When CeS (Fm-3m) is measured, the band gap is 0 eV (cubic, metallic, no gap). Calculations on CeS [Fm-3m, No. 225] with PBE+D3 yield a theoretical band gap of 0.00 eV.
Calculations on MgIrP2 [R3m, No. 160] with SevenNet-l3i5 (machine-learned potential) yield a lowest optical-branch frequency at the BZ center (negative for an imaginary mode) of 92.76 cm^-1.
In the lab, Si0.5Ge0.5 (alloy, amorphous) shows an optical gap of 1.43 eV (film, hydrogenated a-Si,Ge:H, about 50 at.% Ge, magnetron sputtered, Tauc plot). Calculations on zincblende Si0.5Ge0.5 [F-43m, No. 216] (-1.6% equibiaxial strain in (110)) with PBE yield a theoretical band gap of 0.38 eV.
Calculations on ordered Ge0.8125Si0.1875 [Cm, No. 8] with PBE yield a lattice parameter along the a axis of 26.45 Å, a cell length b of 4.036 Å, a lattice parameter c of 6.987 Å, a density of 4.596 g cm⁻³, an average nearest-neighbor distance ⟨dNN⟩ of 2.459 Å and an angle β between the conventional lattice vectors a and c of 95.03 °.
Calculations on VCo3GeSi3 [R3, No. 146] with PBE yield a DOS within ~0.2 eV of EF of 0.961 states/eV per atom.
With SevenNet-0 (machine-learned potential), we obtain for CoAl [R-3m, No. 166] (uniaxial [11-20] strain of +1.5%) a cell volume per atom of 12.8 Å³ per atom.
With PBEsol, we obtain for ordered Ba1.5Sr1.5MnN3 [P-6, No. 174] a DOS within ~0.4 eV of EF of 0.461 states/eV per atom, a spin polarization ratio near the Fermi energy of 54.19 % and a maximum local spin moment of 1.060 μB.
Calculations on phenacite-type Ge3N4 (+2% equibiaxial strain in (0001)) with PBEsol yield a cell volume per atom of 12.8 Å³ per atom.
Experiment gives PbHfO3 (perovskite, Pbam) a band gap of 3.4 eV (optical measurement). Calculations on PbHfO3 [P4mm] with LDA yield a theoretical band gap of 2.16 eV.
With PBEsol, we obtain for HfZr2O6 [P-3m1, No. 164] (under 4 GPa) a theoretical direct gap Eg,dir of 3.690 eV.
Calculations on YAgTi2O6 [I-42m, No. 121] with MS2 (remark: doubtful: it includes the strain energy of another functional's geometry) yield a ΔHf of -2.85 eV atom⁻¹.
Calculations on ZrNb3N4 [R-3m, No. 166] (under 2 GPa) with PBEsol (remark: doubtful) yield a DOS within ~0.2 eV of EF of 0.452 states/eV per atom.
With SevenNet-l3i5 (machine-learned potential), we obtain for ordered Mg0.5Zn0.5Se [P3m1, No. 156] a bulk modulus B0 of 49 GPa.
With PBEsol, we obtain for PbSb2O6-type CaSb2O6 (biaxially strained by +2.4% in the (10-10) plane, cell otherwise fixed) a theoretical direct gap Eg,dir of 2.881 eV.
Calculations on KLaTi2O6 [Pmm2, No. 25] (uniaxial [001] strain of -1.2%) with PBE yield a total energy per atom referenced to zero strain of 0.533 meV/atom and a σ (uniaxial, tension positive) of -0.989 GPa.
With PBE, we obtain for VTaSi2 [Cmmm, No. 65] a mean magnitude of the group velocity on the Fermi surface of 5.118 10⁵ m/s.